Computed values

compound & space group & theory & V/N [Å³ per atom] & observed \\
\hline
NiNp3O12Rb2 & #166 & DFT (r2SCAN) & 17.0 & - \\
Er2HoTe6Tl3 & #12 & r2SCAN+rVV10 & 33.5 & - \\
AlNbPdPt & #99 & DFT (r2SCAN) & 15.2 & - \\
La6MgIn5 & Cmmm & DFT (r2SCAN) & 31.1 & - \\
Au4Bi & #74 & DFT (r2SCAN) & 20.1 & - \\
Ba4O12Ta2TiZn & #123 & DFT (r2SCAN) & 13.4 & - \\
Br8CeNa2Sr & #10 & r2SCAN+rVV10 & 33.6 & - \\
Ga3Mg4Ni2 & #12 & DFT (r2SCAN) & 16.6 & - \\
Tb4Si2O7S3 & I41/amd & DFT (r2SCAN) & 14.6 & volume 14.74 Å³/atom (diffraction) \\
KHf2S4 & P2/m & r2SCAN+rVV10 & 24.6 & - \\
Al3CuGd & #107 & DFT (r2SCAN) & 18.3 & - \\
Nb3GaCN & P-3m1 & DFT (r2SCAN) & 13.2 & - \\
CuO6RuTa & #7 & r2SCAN+U & 11.0 & - \\
BCo2RhY & #123 & DFT (r2SCAN) & 13.3 & - \\
C34H35N3O2 & P1 & r2SCAN+rVV10 & 8.8 & - \\
CrAu5 & Amm2 & DFT (r2SCAN) & 17.2 & - \\
Er7Ni2Te2 & Imm2 & DFT (r2SCAN) & 25.3 & volume 25.26 Å³/atom (110 K, diffraction) \\
LiNbO12Te3 & #3 & DFT (r2SCAN) & 12.7 & - \\
PSbSnZn & #9 & r2SCAN+rVV10 & 26.3 & - \\
Tl4HoEr3S8 & R-3m & r2SCAN+rVV10 & 25.2 & - \\
Bi2IrS4Br & C2/m & r2SCAN+rVV10 & 24.1 & - \\
PtTi2Se6 & C2/m & r2SCAN+rVV10 & 22.6 & - \\
IrRuSi2Sr2 & #115 & DFT (r2SCAN) & 24.7 & - \\
K2ReF8 (potassium octafluororhenate(VI)) & #62 & DFT (r2SCAN) & 14.2 & volume 14.98 Å³/atom (diffraction) \\
Ce2Ni2Zn & #71 & DFT (r2SCAN) & 18.7 & - \\
MnO8Sn2Ta & #65 & r2SCAN+U & 11.6 & - \\
CrSe4Te2V2 & #7 & r2SCAN+rVV10 & 22.2 & - \\
MgCu14Ga & Amm2 & DFT (r2SCAN) & 12.0 & - \\
KTbTe4 & #125 & r2SCAN+rVV10 & 33.5 & - \\
TaV2W2 & #166 & DFT (r2SCAN) & 15.3 & - \\
GaRu2Sn & #225 & DFT (r2SCAN) & 15.0 & - \\
Fe2MgPt9 & #123 & DFT (r2SCAN) & 14.8 & - \\